Simulation summary

ScGaSb2Te6 (R3m)
functional: optB86b-vdW
calculated energy band gap: 0.00 eV

NaAg2ScCl6 (R-3), ε_[1-100] = +2%, uniaxial
functional: AM05
average ε∞: 3.721
long-wavelength index of refraction (isotropic average): 1.929

wurtzite CdTe (P63mc), +3% shear strain between [11-20] and [1-100]
functional: PBEsol
min. optical phonon freq. at Γ (imag. as negative): 26.19 cm⁻¹

Mn3FeAl4 (P4/mmm), -1.5% biaxial strain in the (110) plane
functional: v2-sregTM
magnetic moment: 0.77 μB/atom

Al5P2As2Bi (R3m), -1.5% (0001) biaxial strain
functional: optB88-vdW
mean atomic volume: 23.4 Å³/atom

magnesium orthosilicate (Mg2SiO4) (P-3m1), +1% (0001) biaxial strain
functional: PET-OMat-S (machine-learned potential)
mean atomic volume: 11.0 Å³/atom
observed: unstrained Mg2SiO4 (Pnma): volume = 10.34 Å³/atom (296 K, diffraction)

Au2Ag8InSb (C2/m), at 2.5 GPa
functional: PBEsol
min. optical phonon freq. at Γ (imag. as negative): 54.77 cm⁻¹

LaCu2Si (R-3m), on the lattice of LaNi2Si
functional: PBEsol+SOC
density of states within about 0.2 eV of the Fermi energy: 0.586 states/eV per atom

AuBO2 (C2/m), at the lattice parameters of AgBO2
functional: HSE06
min. optical phonon freq. at Γ (imag. as negative): 87.42 cm⁻¹

Ba3In2O6 (I4/mmm), -1% (110) biaxial strain
functional: r2SCAN
calculated smallest direct gap: 1.955 eV

Al4AsBi3 (Pmm2)
functional: LMBJ
calculated smallest direct gap: 0.424 eV

LiTiRhPb (F-43m)
functional: AM05
remark: without LO-TO splitting
highest optical phonon frequency at Γ: 393 cm⁻¹